CoNiCuAl2 (P3m1), shear strain of +3% between the [0001] and [1-100] directions by PET-OMat-S (machine-learned potential) (remark: without LO-TO splitting) -> ω_max(Γ) 396 cm⁻¹
Ru2AgCu3 (Amm2), P = 3 GPa by PBEsol (remark: without LO-TO splitting) -> ω_max(Γ) 247 cm⁻¹
Ba3S2Te (P-3m1) by AM05 (remark: without LO-TO splitting) -> ω_max(Γ) 216 cm⁻¹
2H-SnS2, ε_biax = +0.8% in the (10-10) plane by CHGNet 0.3.0+D3(BJ) (machine-learned potential) (remark: without LO-TO splitting) -> ω_max(Γ) 271 cm⁻¹; vs experiment: unstrained SnS2 (P-3m1): highest zone-centre phonon = 339 cm⁻¹ (single crystal, room-temperature far-infrared reflectivity)
MgSnF6 (P312) by PET-MAD-S 1.6 (machine-learned potential) (remark: without LO-TO splitting) -> ω_max(Γ) 600 cm⁻¹
CsMg4SbBi2 (P4/mmm) by r2SCAN (remark: without LO-TO splitting) -> ω_max(Γ) 267 cm⁻¹
Hf2SiN4 (P-3m1) by PBEsol (remark: without LO-TO splitting) -> ω_max(Γ) 1232 cm⁻¹
ZrHfPt (P4/nmm) by r2SCAN (remark: without LO-TO splitting) -> ω_max(Γ) 222 cm⁻¹
MgTlSbCl6 (P312) by LDA (remark: doubtful: it relaxed to a cell whose proportions differ from the given one's by over 8%; without LO-TO splitting) -> ω_max(Γ) 304 cm⁻¹
ordered Al0.25In0.75P (Pm-3m) by PBEsol (remark: without LO-TO splitting) -> ω_max(Γ) 286 cm⁻¹
LiAgIn2 (Fm-3m) by HSE06 (remark: without LO-TO splitting) -> ω_max(Γ) 251 cm⁻¹
Cs2WO2S2 (C2/c), ε_biax = -1.5% in the (001) plane by r2SCAN (remark: without LO-TO splitting) -> ω_max(Γ) 904 cm⁻¹